| Formula | Symmetry | Case | measured | Theory | Remark | Mean atomic volume [Å^3/atom] |
|---|---|---|---|---|---|---|
| FeInB$_{2}$O$_{6}$ | R$\bar{3}$, No. 148 | -2% [11$\bar{2}$0] uniaxial strain | - | MACE-MPA-0 (machine-learned potential) | not the ground state | 10.0 |
| MoMn2Al | Fm-3m | -4.5% biaxial strain in the (001) plane | - | PBEsol | - | 11.8 |
| Mg3ZnTe4 | I-42m | - | - | PET-MAD-S 1.6+D3(BJ) (machine-learned potential) | - | 31.8 |
| PdNiSi$_{4}$ | P4/mmm, No. 123 | - | - | r2SCAN | - | 14.5 |
| Ru$_{3}$WN$_{4}$ | P3m1, No. 156 | - | - | PBEsol | - | 10.9 |
| Cu$_{3}$Ni$_{2}$Ag | P6/mmm, No. 191 | - | - | HSE12s | - | 13.3 |
| Al$_{2}$Mg$_{2}$Te$_{4}$Se | P$\bar{3}$m1, No. 164 | - | - | vdW-DF | - | 31.0 |
| Au$_{4}$CaBaSi$_{4}$ | Cmmm, No. 65 | - | - | HSE06 | - | 20.1 |
| In2Ga2TeSeS2 | Cm | - | - | PET-OMat-S+D3(BJ) (machine-learned potential) | - | 27.1 |
| Sn$_{4}$GaZnMn$_{6}$ | P6/mmm, No. 191 | - | - | MACE-MPA-0 (machine-learned potential) | - | 18.3 |
| In5GaAs6 | C222 | - | - | r2SCAN | - | 27.5 |
| ZnCd4S2Se3 | R3m | +1% biaxial strain in the (0001) plane | - | Stillinger-Weber (force field) | - | 25.8 |
| Ag3In2Ge | P6/mmm | - | - | HISS | - | 22.3 |
| NbWSi$_{4}$ | P4/nmm, No. 129 | - | - | HSE03 | - | 13.9 |
| Ru$_{2}$W$_{3}$Ta | Cmm2, No. 35 | - | - | r2SCAN | - | 15.5 |
| WZnSrBaO$_{6}$ | F$\bar{4}$3m, No. 216 | - | - | LDA+U | - | 12.5 |
| InPtZrLi | F$\bar{4}$3m, No. 216 | -1% biaxial strain parallel to (001) | - | MACE-MPA-0 (machine-learned potential) | - | 17.3 |
| CaCl4 | P-1 | - | - | PET-MAD-S 1.6 (machine-learned potential) | - | 26.4 |
| PtZrS$_{2}$Se$_{2}$ | P3m1, No. 156 | - | - | rVV10 | - | 22.7 |
| Sn$_{2}$HfGeO$_{8}$ | Cmm2, No. 35 | - | - | PET-OMat-S (machine-learned potential) | - | 11.9 |
| GaBNAs | Pmc2$_{1}$, No. 26 | - | - | LDA | - | 12.4 |
| ZnCdCs$_{2}$P$_{2}$ | P$\bar{6}$m2, No. 187 | - | - | r2SCAN | - | 30.8 |
| ZnPt | P4/nmm, No. 129 | - | ZnPt (P4/mmm): volume = 14.40 Å³/atom (diffraction) | r2SCAN | - | 14.6 |
| Cr$_{3}$Si | Pm$\bar{3}$n, No. 223 | - | volume = 11.81 Å³/atom (diffraction) | SCAN | - | 11.1 |
| InHCl | I4/mmm, No. 139 | P = 4 GPa | - | PET-OMAD-S (machine-learned potential) | - | 18.7 |
| wurtzite ZnSe | P63mc | - | volume = 22.39 Å³/atom (diffraction) | PBEsol | - | 22.4 |
| MgTiFe4 | F-43m | - | - | r2SCAN | doubtful | 13.6 |
| Cu$_{2}$IrMg$_{6}$ | P$\bar{3}$m1, No. 164 | - | - | AM05 | - | 17.0 |
| CrInO$_{2}$ | R$\bar{3}$m, No. 166 | +0.5% biaxial strain parallel to (11$\bar{2}$0) | - | r2SCAN | - | 12.8 |
| SiGe | Cm, No. 8 | - | - | PBEsol | - | 21.3 |
| bcc Na | - | - | volume = 37.71 Å³/atom (5 K, diffraction) | rVV10 | - | 34.6 |
| InPt$_{2}$CdBa | F222, No. 22 | - | - | PBEsol | - | 23.3 |